Calculated properties

* La4Ga2N (space group I4/mmm): PBEsol (remark: without LO-TO splitting) maximum zone-center phonon frequency (no LO-TO splitting) 328 1/cm
* wolframite nickel tungstate, +2% (001) biaxial strain: HSE06 (remark: not the ground state) max. atomic spin moment ms 1.765 μ_B, elastic strain energy 7.191 meV atom⁻¹, average in-plane normal stress (+ tensile, − compressive) 5.250 GPa; vs measured: unstrained NiWO4 (P2/c): ordered moment 2.25 μB (single crystal, for Ni, single-crystal neutron diffraction)
* TiMn3Au8 (space group Immm): r2SCAN magnetic moment per atom 1.07 μB/atom
* Nb2V3Al (space group R-3m), +2.4% biaxial strain in the (11-20) plane: r2SCAN+SOC atomic volume 15.5 Å3/atom
* Cd2Zn3S2Te3 (space group R3m), at 1 GPa: HSE06 lowest ω_opt(Γ) (< 0 if imaginary) 25.85 1/cm
* CsRbH4P2 (space group Pm): r2SCAN+rVV10 formation enthalpy -0.36 eV atom⁻¹
* Ba2V2Se2OF2 (space group I4/mmm), uniaxial strain ∥ [100]: +0.75%: PBEsol+DMFT (remark: not the ground state) largest persistent d-electron local moment in the paramagnet 2.913 μ_B, largest equal-time local magnetic moment of any d shell 3.015 μ_B
* Zn6SeS5 (space group P31m): PET-OMat-S (machine-learned potential) mixing energy relative to ZnS and ZnSe in the P63mc structure 3.985 meV atom⁻¹
* Ag5Sn (space group C2): LDA (remark: doubtful: it includes the strain energy of another functional's geometry) formation enthalpy 0.00 eV atom⁻¹
* W3S5Te (space group Cm): rVV10 lowest ω_opt(Γ) (< 0 if imaginary) 108.3 1/cm
* WRuNi2 (space group P4/mmm): LAK N(E) within ~0.2 eV of EF 0.691 states/eV per atom, total-energy difference E − E_I-4m2 32.52 meV atom⁻¹
* Ni2Ga2Si (space group P-3m1): r2SCAN calculated band-gap energy 0.00 eV